| formula | space group | case | method | remark | result | observed |
|---|---|---|---|---|---|---|
| alpha-GeTe | R3m | -0.8% biaxial strain in the (11-20) plane | DFT (PBEsol) | - | lattice constant a 4.142 Å; lattice constant c 10.40 Å; density 6.419 g/cm³; mean distance to the nearest neighbour 2.820 Å; shortest distance from Ge to its first shell of neighbours 2.820 Å; longest distance from Ge to its first shell of neighbours 3.112 Å | unstrained GeTe (R3m): a = 4.163 Å (powder X-ray diffraction), density 6.2 g/cm³ |
| alpha-MgPd3 | I4/mmm | - | LAK | doubtful: it includes the strain energy of another functional's geometry | energy of formation -0.40 eV/atom | - |
| copper iron selenide | P-42m, No. 111 | - | SevenNet-0 (machine-learned potential) | - | volume 20.8 Å³/atom | CuFeSe2 (P-42c): volume 21.12 Å³/atom (diffraction) |
| In4PAs3 | I-42m | - | mBJ | - | calculated band gap 0.79 eV | - |
| TaMoS4 | Pm, No. 6 | -2.4% biaxial strain in the (001) plane | PBE+D3(BJ) | - | longest distance from Mo to its first shell of neighbours 2.409 Å; strain normal to the (001) plane 0.830 % | - |
| gray antimony (Sb) | - | +3.6% biaxial strain in the (0001) plane | revPBE | doubtful | density of states within about 0.2 eV of the Fermi level 0.072 states/eV per atom | - |
| 8H-silicon carbide | P6_3mc, No. 186 | -1.6% uniaxial strain along [1-100] | DFT (PBE) | - | volume 10.4 Å³/atom | unstrained SiC (8-layer polytype, P63mc): volume 10.34 Å³/atom (diffraction) |
| ZrTiSi2 | Pmmm | - | MACE-MPA-0 (machine-learned potential) | - | shear modulus (Hill average) 40.44 GPa; Young's modulus (Hill average) 108.7 GPa; Poisson's ratio (Hill average) 0.343; longitudinal speed of sound in a polycrystal 5.883 km/s; transverse speed of sound in a polycrystal 2.873 km/s; elastic Debye temperature 377.1 K | - |
| Si3Ge3N8 | Pm, No. 6 | +1.2% biaxial strain in the (001) plane | DFT (PBE) | - | longest distance from Si to its first shell of neighbours 1.797 Å; strain normal to the (001) plane -0.876 % | - |
| GaAlN2 | P3m1, No. 156 | +2% biaxial strain in the (0001) plane | DFT (PBE) | - | lattice constant a 3.237 Å; lattice constant c 10.17 Å; density 4.487 g/cm³; mean distance to the nearest neighbour 1.939 Å; shortest distance from Al to its first shell of neighbours 1.911 Å; longest distance from Al to its first shell of neighbours 1.950 Å | - |
| Mg2GeSiN4 | I-4, No. 82 | at 5 GPa | DFT (PBE) | - | calculated band gap 3.46 eV | - |
| HfZrS4 | P-3m1, No. 164 | +1.6% biaxial strain in the (0001) plane | HSEsol | - | calculated band gap 1.51 eV | - |
| BaSrTi2O6 | I4mm | - | PET-OMat-S (machine-learned potential) | - | volume 12.9 Å³/atom | - |
| Ir2GeSi | P4/mmm, No. 123 | - | DFT (PBEsol) | - | resistivity times mean free path, ρλ (in the basal plane) 10.31 10⁻¹⁶ Ω m²; resistivity times mean free path, ρλ (along c) 6.997 10⁻¹⁶ Ω m² | - |
| Mg2CoB2O6 | Pnnm, No. 58 | - | PBE+U | - | lattice constant a 4.540 Å; lattice constant b 5.484 Å; lattice constant c 8.490 Å | - |
| cadmium selenide | Fm-3m, No. 225 | started as rocksalt | PBE+D3(BJ) | - | longitudinal speed of sound in a polycrystal 3.961 km/s; transverse speed of sound in a polycrystal 2.103 km/s; elastic Debye temperature 247.6 K | CdSe (P63mc): longitudinal speed of sound 3.86 km/s (300 K), transverse speed of sound 1.59 km/s, Debye temperature 181 K |